Calculated properties

[AM05] RbAsO2 (Pbcm), neutral Li interstitial, 32-atom cell, from the pure elements (remark: doubtful: it includes the strain energy of another functional's geometry): formation energy E_f = 0.84 eV
[GW (G0W0@r2SCAN)] orthorhombic silicon diarsenide: theoretical bandgap = 1.66 eV
[HSE12s] ordered ScSe0.8S0.2 (Immm, No. 71), (010) surface, 5.3 Å slab: work function Φ = 3.21 eV
[PBEsol] Hf4ZnN2 (P21/m): near-Fermi-level density of states (DOS, window half-width ≈ 0.4 eV) = 0.321 states/eV per atom
[PBEsol] quadruple perovskite NaCu3V4O12, Ni_Cu center, 1 of 6 replaced: near-Fermi-level density of states (DOS, window half-width ≈ 0.4 eV) = 0.416 states/eV per atom, spin polarization ratio near the Fermi energy = -8.61 %, net spin magnetisation per cell = 0.621 μ_B, maximum local spin moment = 0.363 μ_B
[r²SCAN] Hf2TiSiC4 (P3m1, No. 156): unit-cell parameter a = 3.404 Å, c lattice constant = 11.01 Å
[HSE06] Ni3Cu (R-3m, No. 166), (11-20) surface, 4.9 Å slab: near-Fermi-level density of states (DOS, window half-width ≈ 0.2 eV) = 0.325 states/eV per atom, spin polarization ratio near the Fermi energy = -13.00 %, maximum local spin moment = 1.079 μ_B
[SevenNet-0 (machine-learned potential)] TlCdSb (Pnma, No. 62): volume = 30.4 A^3/atom [expt.: volume = 28.34 Å³/atom (diffraction)]
[HSE06] Ta3V2C5 (C2/m, No. 12): theoretical bandgap = 0.00 eV
[r²SCAN] Hf3Nb3CoSb2 (P-62m, No. 189): theoretical bandgap = 0.00 eV
[r²SCAN] Cs3Cl2Br (P-3m1, No. 164), (10-10) surface, 8.6 Å slab: average nearest-neighbor distance ⟨dNN⟩ = 3.290 Å, height difference between the highest and lowest nuclei in the film = 6.974 Å, min. internuclear distance = 3.237 Å
[r²SCAN] Sr2IrAuIn4 (Pm, No. 6): near-Fermi-level density of states (DOS, window half-width ≈ 0.4 eV) = 0.446 states/eV per atom
[MACE-MPA-0 (machine-learned potential)] LiFeTi2O6 (R3) (remark: not the ground state): volume = 10.4 A^3/atom
[HSE06] Sr2ZnSb2 (Cmc2_1, No. 36): theoretical smallest direct gap = 1.077 eV
[HSE06] Zr2AlN (R-3m), neutral Al-on-Zr antisite, 52-atom cell, from the pure elements (remark: doubtful: it includes the strain energy of another functional's geometry): formation energy E_f = 2.18 eV
[MACE-MPA-0 (machine-learned potential)] CsCNSe (Pnma, No. 62), (100) surface, 8.1 Å slab: surface energy γ = 0.15 J/m2